r2SCAN meta-GGA predicts that a free-standing 2D crystal of CdI2-type HfS₂ (1-layer) has a hole effective mass (harmonic mean over directions) of 0.266 m_0.
DFT-LDA predicts that a neutral As-site vacancy (VAs) (site 3 of 3) in In₆PAs₅ (#21) (24-atom supercell, elemental reference states) (remark: doubtful) has a formation energy of 2.49 eV.
DFT (PBE) gives a neutral Si-site vacancy (VSi) in ordered Sn₀.₂₅Si₀.₂₅Ge₀.₅ (#25) (32-atom supercell, elemental reference states) (remark: doubtful: it includes the strain energy of another functional's geometry) a formation energy of 1.43 eV.
DFT-LDA predicts that Co substituting for Cu (site 2 of 3) in PtCu (P3m1) (8.33% Co) has an a-axis length of 2.678 Å, a c-axis lattice parameter of 12.68 Å, an average distance from the dopant site to its 12 nearest neighbors of 2.597 Å and a change in cell volume per atom of -0.193 %.
r2SCAN meta-GGA predicts that the Mn-Fe-Pt-Ni compound Mn₂Fe₂Pt₅Ni₇ (#3) has a magnetization M of 1.35 μ_B/atom.
DFT (PBEsol) predicts that the (0001) facet of hexagonal Gd₂O₃ (slab thickness = 17.5 Å) has an average nearest-neighbor distance of 2.299 Å, a slab thickness between the outermost nuclei of 15.84 Å and a shortest interatomic distance of 2.229 Å.
MEAM (force field) predicts that the Co-Cu compound Co₄Cu (#71) has a lowest zone-centre optic mode frequency (negative when imaginary) of 121.5 cm-1.
DFT (PBE) gives Bi substituting for Te in Pb2TeS (P4/mmm) (1 in 8) (remark: doubtful: it includes the strain energy of another functional's geometry) a substitutional energy of 1.52 eV.
DFT (PBEsol) gives the (010) facet of ZnCd₂SeTe₂ (#44) (slab thickness = 4.4 Å) an E_surf of 0.27 J m⁻².
DFT (PBEsol) gives a Si-on-Al substitution (SiAl) in gallium aluminum arsenide (GaAl₂As₃) (#71) (dopant: Si, 25%) a N(E) within ~0.4 eV of EF of 0.400 states/eV per atom.
DFT (PBE) gives the (001) facet of Ni-Al compound Ni₃Al₄ (#12) (slab thickness = 4.6 Å) an average nearest-neighbor distance of 2.376 Å, a slab thickness between the outermost nuclei of 2.989 Å and a shortest interatomic distance of 2.362 Å.
PBE+D3(BJ) predicts that ordered Ga₀.₅Al₁.₅O₃ (#146) has a computed width of the largest electronic gap close to EF of 4.547 eV and a computed occupied-unoccupied gap of 4.547 eV. In the lab, Ga0.5Al1.5O3 (alloy, R-3c) shows a band gap of 7.88 eV (film, XPS energy-loss onset).
r2SCAN meta-GGA predicts that a P-on-O substitution (PO) in sapphire (Al₂O₃) (1 in every 24 substituted) has a net spin magnetisation per cell of 1 μB and a max. atomic spin moment ms of 0.314 μB.
DFT-LDA predicts that the (11-20) surface of ScAlN2 (R3m) (9.7 Å film) has an average nearest-neighbor distance of 1.899 Å, a slab thickness between the outermost nuclei of 8.361 Å and a shortest interatomic distance of 1.805 Å.
GFN1-xTB (tight binding) predicts that In6AlGaN8 (Pm) has a shear modulus (VRH average) of 34.45 GPa, a Young's modulus (Voigt–Reuss–Hill average) of 90.52 GPa, a max. Γ phonon freq. (computed cell) of 485.6 cm-1 and an alloy formation enthalpy from the Pm parent compounds In₃GaN₄ and In₃AlN₄ of -5.415 meV/atom.
DFT (PBE) gives the (100) facet of Co-Al compound CoAl₆ (#12) (slab thickness = 8.6 Å) a vacuum work function of 4.12 eV.
MACE-MPA-0 (machine-learned potential) gives a neutral Al-site vacancy (VAl) in gallium aluminum tin oxide (Ga₂Al₂SnO₈) (#12) (39-atom supercell, elemental reference states) a formation energy of 12.44 eV.
optB88-vdW gives a neutral Se vacancy (site 6 of 6) in W3MoS2Se6 (P3m1) (36-atom cell, from the pure elements) (remark: doubtful: it includes the strain energy of another functional's geometry) a formation energy of 2.49 eV.
r2SCAN+D3(BJ) gives a free-standing 2D crystal of BiTeCl (#186) (number of layers: 2) (remark: doubtful) an electron affinity of 5.82 eV.
optB88-vdW predicts that the (110) facet of Be-Mn-Co compound Be₂MnCo (#225) (slab thickness = 5.6 Å) has a vacuum work function of 5.08 eV.
PBE+D3(BJ) predicts that a C-on-As substitution (CAs) in zinc-blende AlAs (1 in every 16 substituted) (remark: doubtful: it includes the strain energy of another functional's geometry) has a substitutional energy of 1.83 eV.
optB88-vdW gives a free-standing 2D crystal of MoSeTe (#160) (1-layer) (remark: doubtful) an ionization energy of 5.00 eV.
DFT (PBEsol) predicts that the (10-10) surface of VMoN2 (P-3m1) (4.8 Å film) has a N(E) within ~0.2 eV of EF of 0.557 states/eV per atom.
PBE+D3(BJ) gives ordered WS₀.₅Se₁.₅ (#12) a formation energy from the elements of -0.65 eV/atom.
PET-OMAD-S (machine-learned potential) gives a S-on-P substitution (SP) in ordered InP₀.₅Sb₀.₅ (#160) (1 in every 7 substituted) a substitutional energy of -0.52 eV.
PBE+D3(BJ) predicts that Sb substituting for Te in Ga4TeSe2S (P3m1) (1 in 4) (remark: doubtful: the moment doesn't fit the electron count, so bands are partly filled on this k-mesh) has a net spin magnetisation per cell of 0.556 μB and a max. atomic spin moment ms of 0.099 μB.
PET-OMat-S+D3(BJ) (machine-learned potential) predicts that ordered In₀.₆Ga₀.₄As₀.₆Sb₀.₄ (#160) has a shear modulus (VRH average) of 24.14 GPa, a Young's modulus (Voigt–Reuss–Hill average) of 62.48 GPa, an elastic stiffness coefficient c11 of 84.84 GPa, an elastic stiffness coefficient c12 of 33.13 GPa, an elastic stiffness coefficient c13 of 29.97 GPa and an elastic stiffness coefficient c33 of 99.77 GPa.
DFT (PBEsol) predicts that a film, in (112̄0) orientation, of Ag (t ≈ 7 Å, outermost Ag atoms replaced with In) (remark: doubtful: the k-mesh, or the interpolation on it, may be too coarse) has a N(E) within ~0.2 eV of EF of 0.361 states/eV per atom.
DFT (PBEsol) predicts that the (110) surface of thortveitite (Sc2Si2O7) (C2/m) (10.1 Å film) has an average nearest-neighbor distance of 1.709 Å, a slab thickness between the outermost nuclei of 9.240 Å and a shortest interatomic distance of 1.616 Å.
r2SCAN meta-GGA gives Nb substituting for Hf in a sheet of SnGeHf2O6 (1 in 6) a net spin magnetisation per cell of 1 μB and a max. atomic spin moment ms of 0.654 μB.
r2SCAN meta-GGA gives Zn₄Cd₂S₃Te₂Se (#8) a mass density of 5.103 g cm⁻³, an average nearest-neighbor distance of 2.453 Å, an a-axis length of 13.72 Å, a b lattice parameter of 4.123 Å, a c-axis lattice parameter of 11.70 Å and an angle β between the conventional lattice vectors a and c of 115.7 degrees.
DFT (PBEsol) gives magnesium zinc cadmium oxide (MgZn₂Cd₃O₆) (#8) a conduction-band effective mass of 0.11 m_0.